β-iron selenide in P4/nmm by r²SCAN+rVV10 → average linear thermal expansion coefficient at 300 K 14.5 ppm/K, fully quasi-harmonic thermal expansion coefficient at 300 K 16.1 ppm/K, thermodynamic Gruneisen parameter (300 K) 0.56, thermal pressure coefficient at 300 K 1.0 MPa/K, zero-point volume expansion 0.46 % of volume, equilibrium volume at 300 K 21.31 Å^3/atom [experimental value: volume 19.68 Å³/atom (293 K, diffraction)]
hexagonal dinickel phosphide in P-62m by DFT-r2SCAN → average linear thermal expansion coefficient at 300 K 15.6 ppm/K, fully quasi-harmonic thermal expansion coefficient at 300 K 18.1 ppm/K, thermal expansivity due to electrons 0.2 ppm/K, thermodynamic Gruneisen parameter (300 K) 2.72, thermal pressure coefficient at 300 K 9.4 MPa/K, zero-point volume expansion 0.66 % of volume [experimental value: linear thermal expansion coefficient 15.05 10⁻⁶/K (300 to 1073 K)]
Sr3Al2N4 in Pnna by DFT-r2SCAN → average linear thermal expansion coefficient at 300 K 9.1 ppm/K, mean coefficient of linear thermal expansion from 300 to 1000 K 10.4 ppm/K, fully quasi-harmonic thermal expansion coefficient at 300 K 9.5 ppm/K, thermodynamic Gruneisen parameter (300 K) 1.21, thermal pressure coefficient at 300 K 2.5 MPa/K, zero-point volume expansion 0.71 % of volume
cubic Zn3BeTe4 in P-43m by r²SCAN+rVV10 → average linear thermal expansion coefficient at 300 K 8.5 ppm/K, mean coefficient of linear thermal expansion from 300 to 1000 K 9.2 ppm/K, fully quasi-harmonic thermal expansion coefficient at 300 K 8.9 ppm/K, thermodynamic Gruneisen parameter (300 K) 0.94, thermal pressure coefficient at 300 K 1.4 MPa/K, zero-point volume expansion 0.47 % of volume
tetragonal barium tungstate by DFT-r2SCAN → average linear thermal expansion coefficient at 300 K 11.5 ppm/K, fully quasi-harmonic thermal expansion coefficient at 300 K 12.2 ppm/K, thermodynamic Gruneisen parameter (300 K) 1.11, thermal pressure coefficient at 300 K 2.1 MPa/K, zero-point volume expansion 0.54 % of volume, equilibrium volume at 300 K 17.05 Å^3/atom [experimental value: linear thermal expansion coefficient 23 10⁻⁶/K (single crystal, along c, 298.15 to 573.15 K)]
Ca5P8 in C2/m by DFT-r2SCAN → average linear thermal expansion coefficient at 300 K 12.1 ppm/K, mean coefficient of linear thermal expansion from 300 to 1000 K 13.0 ppm/K, fully quasi-harmonic thermal expansion coefficient at 300 K 12.9 ppm/K, thermodynamic Gruneisen parameter (300 K) 1.23, thermal pressure coefficient at 300 K 2.0 MPa/K, zero-point volume expansion 0.61 % of volume
monoclinic strontium orthosilicate by DFT-r2SCAN → average linear thermal expansion coefficient at 300 K 10.9 ppm/K, fully quasi-harmonic thermal expansion coefficient at 300 K 11.8 ppm/K, thermodynamic Gruneisen parameter (300 K) 1.31, thermal pressure coefficient at 300 K 2.9 MPa/K, zero-point volume expansion 0.72 % of volume, equilibrium volume at 300 K 14.17 Å^3/atom
cubic Zn4Se3S in P-43m by DFT-r2SCAN → average linear thermal expansion coefficient at 300 K 7.9 ppm/K, mean coefficient of linear thermal expansion from 300 to 1000 K 8.5 ppm/K, fully quasi-harmonic thermal expansion coefficient at 300 K 8.2 ppm/K, thermodynamic Gruneisen parameter (300 K) 0.90, thermal pressure coefficient at 300 K 1.6 MPa/K, zero-point volume expansion 0.44 % of volume
SrIn2O4 in Pnma by DFT-r2SCAN → average linear thermal expansion coefficient at 300 K 9.3 ppm/K, mean coefficient of linear thermal expansion from 300 to 1000 K 10.5 ppm/K, fully quasi-harmonic thermal expansion coefficient at 300 K 9.7 ppm/K, thermodynamic Gruneisen parameter (300 K) 1.54, thermal pressure coefficient at 300 K 4.0 MPa/K, zero-point volume expansion 0.68 % of volume
rhombohedral Gd3InO6 in R-3 by DFT-r2SCAN → average linear thermal expansion coefficient at 300 K 6.4 ppm/K, mean coefficient of linear thermal expansion from 300 to 1000 K 7.5 ppm/K, fully quasi-harmonic thermal expansion coefficient at 300 K 6.6 ppm/K, thermodynamic Gruneisen parameter (300 K) 1.22, thermal pressure coefficient at 300 K 2.8 MPa/K, zero-point volume expansion 0.57 % of volume
α-silicon nitride by DFT-r2SCAN → average linear thermal expansion coefficient at 300 K 1.2 ppm/K, mean coefficient of linear thermal expansion from 300 to 1000 K 2.7 ppm/K, fully quasi-harmonic thermal expansion coefficient at 300 K 1.2 ppm/K, thermodynamic Gruneisen parameter (300 K) 0.40, thermal pressure coefficient at 300 K 0.84 MPa/K, zero-point volume expansion 0.70 % of volume [experimental value: linear thermal expansion coefficient 3 10⁻⁶/K (α, bulk); Si3N4 (phase not stated): Grüneisen parameter 0.6]
orthorhombic CdZnS2 in Pmc21 by DFT-r2SCAN → average linear thermal expansion coefficient at 300 K 6.3 ppm/K, mean coefficient of linear thermal expansion from 300 to 1000 K 7.1 ppm/K, fully quasi-harmonic thermal expansion coefficient at 300 K 6.5 ppm/K, thermodynamic Gruneisen parameter (300 K) 0.75, thermal pressure coefficient at 300 K 1.3 MPa/K, zero-point volume expansion 0.48 % of volume